GFN1-xTB (tight binding) gives GaN (1.5 GPa) a V/N of 13 Å3/atom. Measurements on GaN (P63mc) at ambient pressure find a volume of 11.52 Å³/atom (diffraction).

PBEsol+D3 gives rhombohedral In₄P₂AsSb [R3m, rhombohedral] a V/N of 28 Å3/atom.

r²SCAN predicts that trigonal InGa₅SbAs₅ [P3m1, trigonal] has a V/N of 25 Å3/atom.

GGA-PBEsol predicts that trigonal NbSi₇C₄Ge₄ [P3m1, trigonal] has a V/N of 15 Å3/atom.

RPBE gives Sn2STe [R-3m] a V/N of 30 Å3/atom.

GGA-PBE gives tetragonal GeBi₂S₂Te₂ [I4̄m2, tetragonal] a V/N of 29 Å3/atom.

PET-OMat-S (machine-learned potential) gives orthorhombic Ru₅Co₃Al₈ [Pmmm, orthorhombic] a V/N of 13 Å3/atom.

GGA-PBE gives rock-salt NbN a V/N of 11 Å3/atom. In the lab, it shows a volume of 10.47 Å³/atom (diffraction).